{"formula": "tetragonal W5TaAl2", "sg": "P-4m2", "xc": "HSE06", "calculated band gap [eV]": 0.00}
{"formula": "orthorhombic MoIr", "sg": "Amm2", "xc": "r²SCAN", "density [g/cm³]": 16.12, "mean distance to the nearest neighbour [Å]": 2.701, "lattice constant a [Å]": 3.895, "lattice constant b [Å]": 7.763, "lattice constant c [Å]": 7.852, "mean distance from the Ir site to its 12 nearest neighbours [Å]": 2.758}
{"formula": "wolframite-type scandium tantalate", "case": "+1.5% biaxial strain parallel to (010), zero out-of-plane strain", "xc": "r²SCAN", "remark": "without LO-TO splitting", "top optical phonon [cm-1]": 804}
{"formula": "In4AlP3Sb2", "sg": "Imm2", "case": "at 4 GPa", "xc": "r²SCAN", "volume [Å³/atom]": 26.5}
{"formula": "rhombohedral Mg3Zn4O7", "sg": "R3m", "case": "(0001) in-plane biaxial strain of +3%", "xc": "PBEsol", "energy relative to the unstrained cell [meV/atom]": 16.16, "mean in-plane stress, positive in tension [GPa]": 7.113}
{"formula": "Ga6AlAsSb6", "sg": "Imm2", "case": "-0.5% uniaxial strain along [100]", "xc": "HISS+SOC", "volume [Å³/atom]": 27.4}
{"formula": "YRu2GeSi", "sg": "I4mm", "case": "+1% biaxial strain in the (001) plane", "xc": "PET-OMat-S (machine-learned potential)", "volume [Å³/atom]": 17.5}
{"formula": "cubic TiPtCu4", "sg": "F-43m", "xc": "HSE12", "density of states within about 0.2 eV of the Fermi level [states/eV per atom]": 0.220}
{"formula": "monoclinic Cu2ZnSiS2Te2", "sg": "C2", "case": "(001) in-plane biaxial strain of -0.75%", "xc": "DD-r2SCANH", "calculated smallest direct gap [eV]": 1.832}
{"formula": "4H(a)-tantalum diselenide", "case": "(0001) in-plane biaxial strain of -2%", "xc": "r2SCAN+D3(BJ)", "volume [Å³/atom]": 21.3, "lab value": "unstrained TaSe2 (P63/mmc): volume = 21.58 Å³/atom (diffraction)"}
{"formula": "rhombohedral CuAl4InO8", "sg": "R3m", "xc": "HSE06", "energy of formation [eV/atom]": -2.43}
{"formula": "rhombohedral CaNi2Si", "sg": "R-3m", "xc": "r²SCAN", "energy of formation [eV/atom]": -0.54}
{"formula": "TaNi", "sg": "P4/mmm", "xc": "r²SCAN", "resistivity times mean free path, ρλ (in the basal plane) [10⁻¹⁶ Ω m²]": 5.429, "resistivity times mean free path, ρλ (along c) [10⁻¹⁶ Ω m²]": 6.423}
{"formula": "orthorhombic Be2C3", "sg": "Pnnm", "xc": "PBEsol", "shear modulus (Hill average) [GPa]": 105.3, "Young's modulus (Hill average) [GPa]": 255.2, "Poisson's ratio (Hill average)": 0.212, "longitudinal speed of sound in a polycrystal [km/s]": 11.38, "transverse speed of sound in a polycrystal [km/s]": 6.880}
{"formula": "monoclinic Ga5P4Sb", "sg": "Cm", "xc": "r²SCAN", "density [g/cm³]": 4.537, "mean distance to the nearest neighbour [Å]": 2.384, "lattice constant a [Å]": 13.08, "lattice constant b [Å]": 3.950, "lattice constant c [Å]": 9.671, "β of the conventional cell [°]": 119.5}
{"formula": "zinc selenide", "xc": "HSE06", "calculated band gap [eV]": 2.43, "lab value": "band gap = 2.58 eV (298 K, direct)"}
{"formula": "orthorhombic BeHgZnSe3", "sg": "Imm2", "case": "using the BeHgZnS3 cell parameters", "xc": "PBEsol", "calculated smallest direct gap [eV]": 1.091}
{"formula": "Ca2Fe3CoSi4", "sg": "C222", "xc": "PET-OMat-S (machine-learned potential)", "transverse speed of sound in a polycrystal [km/s]": 3.832, "elastic Debye temperature [K]": 508.7}
{"formula": "orthorhombic MnPd2PtO6", "sg": "Cmmm", "case": "(001) in-plane biaxial strain of +0.75%", "xc": "r²SCAN", "lowest optical phonon at the zone centre (negative if imaginary) [cm⁻¹]": 116.2}
{"formula": "orthorhombic CaCuZn", "sg": "Imma", "xc": "r²SCAN", "density of states within about 0.2 eV of the Fermi level [states/eV per atom]": 0.556, "Drude plasma energy (mean over directions) [eV]": 5.960, "resistivity times mean free path, ρλ (mean over directions) [10⁻¹⁶ Ω m²]": 9.951}
{"formula": "orthorhombic YRhPtPd", "sg": "Pmmm", "case": "using the ScRhPtPd cell parameters", "xc": "PBEsol", "electron-phonon coupling constant λ": 0.326, "electrons' mean free path at 300 K [nm]": 6.859}
{"formula": "orthorhombic Y4BiAsO4", "sg": "Cmmm", "xc": "HSE12s", "volume [Å³/atom]": 19.1}
{"formula": "monoclinic Cd2Ge2AsP3", "sg": "C2", "xc": "DD-r2SCANH", "calculated band gap [eV]": 1.35}
{"formula": "monoclinic TiAu2", "sg": "P2/m", "xc": "PET-OMat-S (machine-learned potential)", "highest zone-centre vibration of the computed cell [cm⁻¹]": 215.7}
{"formula": "trigonal HfW3C2As2", "sg": "P3m1", "xc": "r²SCAN", "energy of formation [eV/atom]": -0.18}
{"formula": "cubic Ta7Ir", "sg": "Pm-3", "xc": "HSE06", "calculated band gap [eV]": 0.00}
{"formula": "Cr3Si-type Mo3Al", "xc": "r2SCAN+rVV10", "density of states within about 0.2 eV of the Fermi level [states/eV per atom]": 0.441}
{"formula": "zircon lutetium orthovanadate", "xc": "r²SCAN", "static permittivity": 11.6}
{"formula": "MnAg3S4", "sg": "I-42m", "xc": "TM", "net moment [μB/atom]": 0.25}
{"formula": "B1 lead selenide", "case": "(110) in-plane biaxial strain of -1%", "xc": "rVV10", "remark": "without LO-TO splitting", "top optical phonon [cm-1]": 55, "lab value": "unstrained PbSe (NaCl type, Fm-3m): zone-centre TO phonon = 44 cm⁻¹ (77 K)"}
{"formula": "tetragonal GaB2N2P", "sg": "I-4m2", "case": "at p = 6 GPa", "xc": "TM", "calculated band gap [eV]": 0.78}
{"formula": "zinc-blende BeS", "sg": "F-43m", "case": "-1.5% biaxial strain in the (111) plane", "xc": "r²SCAN", "lowest optical phonon at the zone centre (negative if imaginary) [cm⁻¹]": 564.0, "mean lattice thermal conductivity at 300 K [W/(m K)]": 171.0, "lattice thermal conductivity across the c axis at 300 K [W/(m K)]": 172.3, "lattice thermal conductivity along the c axis at 300 K [W/(m K)]": 168.4, "mean lattice thermal conductivity at 300 K with a single isotope of each element [W/(m K)]": 187.7}